| formula | symmetry | system | functional | remark | result | observed |
|---|---|---|---|---|---|---|
| fcc Ti | - | - | DFT-PBEsol | - | volume 16.6 Å³ per atom | Ti (P63/mmc): volume = 17.64 Å³/atom (diffraction) |
| orthorhombic Ge1 Hf2 O8 Sn1 | Cmmm | - | DFT-r2SCAN | - | hole mass (harmonic mean over directions) 1.738 m_e | - |
| tetragonal Al1 Bi1 La2 O6 | I4/m | - | DFT-PBEsol | - | electron effective mass 0.91 electron masses | - |
| orthorhombic ordered NbAs0.25P0.75 | Pmm2 | - | PET-OMat-S (machine-learned potential) | without LO-TO splitting | highest zone-center phonon 365 cm⁻¹ | - |
| MgZnO2 | R3m | - | DFT-PBEsol | - | electron effective mass 0.24 electron masses | - |
| trigonal Se4 Te2 W3 | P3m1 | - | PET-OMAD-S (machine-learned potential) | doubtful: it includes the strain energy of another functional's geometry | formation energy -0.14 eV per atom | - |
| GeSi7 | P-43m | -0.75% biaxial strain in the (001) plane | DFT-PBEsol | - | volume 20.1 Å³ per atom | - |
| SbGaSe2Te | Cm | +2% biaxial strain in the (100) plane | r2SCAN+D3(BJ) | doubtful | density of states within about 0.2 eV of the Fermi level 0.107 states/eV per atom | - |
| cubic Si3N4 | - | - | DFT-PBEsol | - | lowest optical phonon at the zone centre (negative if imaginary) 311.8 cm⁻¹; mean electronic relative permittivity 5.238 | Si3N4 (amorphous): electronic permittivity = 4.2 |
| Bh CoPt | P-6m2 | at 4 GPa | DFT-PBEsol | - | volume 12.9 Å³ per atom | CoPt (P4/mmm) at ambient pressure: volume = 13.34 Å³/atom (diffraction) |
| trigonal Pt1 S2 | P-3m1 | +2% (0001) biaxial strain | DFT (LDA) | without LO-TO splitting | highest zone-center phonon 348 cm⁻¹ | Pt1 S2 (P-3m1): highest zone-centre phonon = 343 cm⁻¹ (film, Raman) |
| trigonal As1 B3 P1 Sb1 | P3m1 | - | PET-OMAD-S (machine-learned potential) | - | formation energy 0.06 eV per atom | - |